First-principles data

compound; space group; case; method; remark; result
CdHg2Te3(101) slab; Cc, #9; -; r²SCAN+rVV10; -; surface energy 0.3 J/m²
RbAg2SbS4; P3221; neutral S vacancy; r²SCAN; -; change of the net moment by a vacancy 0.00 μB
InSbTe; P21/m; -; r²SCAN; -; "density 5.78 g/cm³; cohesive energy 2.71 eV/atom"
Bi2SrSe4; R-3m, #166; -; r²SCAN+rVV10; -; "shear modulus 22 GPa; Young's modulus 54 GPa"
Y2Cd3Si; Pmc21; -; r²SCAN; -; bulk modulus 70 GPa
MgZnSeS; P3m1; V on Zn's site; the study of a defect in HSE06 (in r²SCAN's lattice); -; "defect's donor level by HSE06, below the conduction-band bottom 1.54 eV; defect's deepest level by HSE06, from the nearer band edge 1.53 eV"
LuYO4; Cm, #8; -; PBEsol ΔSCF, scaled to measurement; -; estimated energy of Ce³⁺'s lowest 4f-5d absorption 2.94 eV
Fe5Ni2Li4O12; P21, #4; -; r²SCAN+U; -; "shear modulus 83 GPa; Young's modulus 209 GPa"
Ti7Co16Ge8Bi; Fm-3m, #225; -; r²SCAN; -; "shear modulus 81 GPa; Young's modulus 211 GPa"
BiSm2O2; I4/mmm, #139; -; r²SCAN; -; volume 21 Å³ per atom
In7PdAg8Te8Se8; C2, #5; -; r²SCAN+rVV10; the magnetic order is undecided; net magnetic moment 0.0 μB per atom
Nb5S8; P312, #149; -; r²SCAN; the magnetic order is undecided; net magnetic moment 0.0 μB per atom